[r²SCAN] CsAl2I6F (space group Pa-3), (100) surface plane: surface energy = 0.02 J/m²
[r2SCAN+U] La2Cu2O5 (space group Pnma): bulk modulus = 141 GPa
[r2SCAN+rVV10] neodymium oxyfluoride (NdOF) (space group F-43m): formation energy = -4.12 eV per atom [experiment: NdOF (R-3m): formation enthalpy -1202 kJ/mol (powder, 298 K, oxide melt drop solution calorimetry)]
[r²SCAN] ZnGa5O8 (space group F-43m): net magnetic moment = 0.00 μB per atom
[r2SCAN+U] potassium cuprate(III) (KCuO2) (space group P4/mbm): share of the heat-carrying phonons' scattering that is by four-phonon collisions at 300 K by the Boltzmann equation in r2SCAN+U = 19.1 %
[ensemble Monte Carlo (on r2SCAN's valleys corrected by HSE06)] InGaSe3 (space group R3m), bands: hse06, direction: fastest, kelvin: 300, field: 100, length: 50: mean velocity of electrons over their first 50 nm at 100 kV/cm = 3.57 10⁷ cm/s, electron mobility along the field by Monte Carlo = 910 cm²/(V s)
[r²SCAN] Ta8MoGa2Ge (space group Cccm): net magnetic moment = 0.00 μB per atom
[r2SCAN+rVV10] HfNS (space group P-3m1): formation energy = -1.56 eV per atom
[r²SCAN] Ba2Pb2ZrO6 (space group R-3): net magnetic moment = 0.00 μB per atom
[HSEsol] BeAl3As3Se (space group Pmn2_1): formation energy = -0.63 eV per atom
[r2SCAN+rVV10] InZrSe3 (space group P-3m1): density = 5.45 g/cm³, energy above competing phases = 18 meV/atom, cohesive energy = 4.53 eV/atom
[r²SCAN] YbSn3 (space group Pm-3m), (221) surface plane: work function = 3.82 eV